Crystal, Space group, System, Theory, Remark, Result, measured
ordered Hg0.2Cd0.8Te, "R3m, no. 160", -, r2SCAN+rVV10, -, lattice thermal conductivity along a at 300 K by the Boltzmann equation in r2SCAN 1.56 W/(m K); lattice thermal conductivity along b at 300 K by the Boltzmann equation in r2SCAN 1.56 W/(m K); lattice thermal conductivity along c at 300 K by the Boltzmann equation in r2SCAN 1.03 W/(m K); free path beyond which half of the heat is carried at 300 K by the Boltzmann equation in r2SCAN 26.0 nm; mean lattice thermal conductivity with one isotope of each element at 300 K by the Boltzmann equation in r2SCAN 1.39 W/(m K); share of the heat-carrying phonons' scattering that is by four-phonon collisions at 300 K by the Boltzmann equation in r2SCAN 37.0 %, -
ordered In1.5Al0.5O3, "R-3, no. 148", -, r²SCAN, -, lattice thermal conductivity along a at 300 K by the Boltzmann equation in r2SCAN 13.62 W/(m K); lattice thermal conductivity along b at 300 K by the Boltzmann equation in r2SCAN 13.62 W/(m K); lattice thermal conductivity along c at 300 K by the Boltzmann equation in r2SCAN 11.24 W/(m K); free path beyond which half of the heat is carried at 300 K by the Boltzmann equation in r2SCAN 129.5 nm; mean lattice thermal conductivity with one isotope of each element at 300 K by the Boltzmann equation in r2SCAN 12.83 W/(m K); share of the heat-carrying phonons' scattering that is by four-phonon collisions at 300 K by the Boltzmann equation in r2SCAN 2.7 %, -
YFe4Al, "F-43m, no. 216", (311) slab, r²SCAN, -, surface energy 1.68 J/m2, -
MnCr2S4, "C2/m, no. 12", -, r²SCAN, -, depth of absorption at 30.4 nm by TDDFT 83.1 nm; depth of absorption at 58.4 nm by TDDFT 11.2 nm; reflectance at 30.4 nm by TDDFT 0.19 %; reflectance at 58.4 nm by TDDFT 19.3 %, -
B27 HfB, -, -, "Eliashberg theory (on r2SCAN's linear response, with PBEsol's spin-orbit correction)", -, "product of λ and the phonons' mean square energy in r2SCAN, with any correction for spin-orbit coupling 476 meV²; logarithmic mean energy of the phonons that couple in r2SCAN, with any correction for spin-orbit coupling 24.9 meV", -
Lu3Os3Ga8Sb, Pm-3m, -, r²SCAN, -, net magnetic moment 0.00 μB/atom, -
orthorhombic SrSnO3, "Pnma, no. 62", -, r2SCAN+rVV10, -, largest acousto-optic figure of merit for longitudinal sound 2.15 10⁻¹⁵ s³/kg; largest Brillouin figure n⁷p²/ρv 54.0 10⁻⁹ m² s/kg; change of the mean refractive index with pressure -3.83 10⁻³ per GPa; largest stress-optic coefficient 3.62 per TPa, -
Zr6ON5, "C2/m, no. 12", (131) slab, r²SCAN, -, surface energy 1.51 J/m2, -
ZrAl4C4, P-3m1, -, "hybrid HSE06, at 300 K with vibrations", -, volume at 300 K with vibrations by HSE06 11.87 Å³ per atom, -
TiVFe6, "P4/mmm, no. 123", (201) slab, r²SCAN, -, surface energy 2.61 J/m2, -
arsenopyrite-type RuSbTe, P21/c, (001) surface, r2SCAN+rVV10, -, surface energy 1.10 J/m2, -
iridarsenite (IrAs2), "P21/c, no. 14", (001) slab, r²SCAN, -, surface energy 1.32 J/m2, -
HgGa4As4S, Cm, -, r²SCAN, -, density 5.78 g/cm³; energy above competing phases 13 meV/atom; cohesive energy 3.05 eV/atom, -
IrF4, "Fdd2, no. 43", -, Boltzmann equation in r2SCAN, -, "share of the lattice thermal conductivity that is tunnelling between modes at 300 K by the Boltzmann equation in r2SCAN 4.35 %; mean width of the phonons, as a share of their frequency, at 300 K by the Boltzmann equation in r2SCAN 2.50 %", -
Zr8Al, "I4/mmm, no. 139", (100) slab, r²SCAN, -, surface energy 1.81 J/m2, -
α-GeTe, R3m, -, GGA-PBEsol, -, "mean linear thermal expansion at 300 K in the full quasi-harmonic approximation by PBEsol 13.6 10⁻⁶/K; share of the positive part of the expansion at 300 K that modes with a negative Grüneisen parameter cancel, by PBEsol 5 %; lowest thermal expansion in any direction at 300 K by PBEsol -0.6 10⁻⁶/K; highest thermal expansion in any direction at 300 K by PBEsol 19.1 10⁻⁶/K", linear thermal expansion coefficient 23 10⁻⁶/K (298 K)
Sc2O, "P-3m1, no. 164", -, r²SCAN, -, net magnetic moment 0.00 μB/atom, -
Ti2TcIn, "P4/mmm, no. 123", -, r²SCAN, -, calculated band gap 0.00 eV, -
Co3PdO6, "P2/m, no. 10", -, r²SCAN, -, calculated band gap 0.41 eV, -
WRu4Ga3, R-3m, -, rev-vdW-DF2, -, formation energy -0.25 eV/atom, -
Fe3Co7, "P4/mmm, no. 123", -, r2SCAN+rVV10, -, volume 11.1 Å³/atom, -
ScAlO3 perovskite, -, -, r²SCAN, -, density 4.29 g/cm³; energy above competing phases 15 meV/atom; cohesive energy 6.80 eV/atom, density 4.28 g/cm³ (perovskite)
ZnGeAsP, "I212121, no. 24", -, Boltzmann equation in r2SCAN+rVV10, -, "share of the lattice thermal conductivity that is tunnelling between modes in r2SCAN with dispersion forces at 300 K 0.42 %; ratio of the best direction's lattice thermal conductivity to the worst's at 300 K by the Boltzmann equation in r2SCAN 1.09; lattice thermal conductivity in its worst direction at 300 K by the Boltzmann equation in r2SCAN 22.35 W/(m K); mean width of the phonons, as a share of their frequency, in r2SCAN with dispersion forces at 300 K 0.7 %; mean lattice thermal conductivity at 300 K by the Boltzmann equation in r2SCAN 23.21 W/(m K)", -
CdZn2Se3, Cc, -, r²SCAN, -, electronic permittivity by r2SCAN 6.47, -
ThSbTe, "P4/nmm, no. 129", -, r2SCAN+rVV10, -, formation energy -1.23 eV/atom, -
K4NaNb5O15, Pm, -, r2SCANh, without LO-TO splitting, highest zone-center phonon frequency 911 cm-1, -
AcAlO3, "Pm-3m, no. 221", -, r²SCAN, -, density 8.71 g/cm³; energy above competing phases -111 meV/atom; cohesive energy 6.72 eV/atom, -
Na2Pd6P, "Fm-3m, no. 225", (111) slab, r²SCAN, -, work function 4.24 eV, -
RaY2F8, "C2/m, no. 12", (100) slab, r²SCAN, -, surface energy 0.52 J/m2, -
LaCuO3, R-3c, -, anisotropic Eliashberg theory in r2SCAN, -, superconducting temperature by anisotropic Eliashberg theory in r2SCAN 0.6 K, -
CdZn2Te3, "Cc, no. 9", -, HSE, -, calculated least direct gap 1.94 eV; calculated band gap with spin-orbit coupling 1.64 eV, -
L10 FePt, -, -, r²SCAN, -, largest atomic moment 3.29 μB; magnetisation 1.49 T; size of the spin polarisation at Fermi level 56 %; lead of parallel spins over the best other order 24 meV per magnetic atom, "ordered moment 2.8 μB (for Fe, by neutron diffraction, on a bulk sample), net moment 1.7 μB/atom"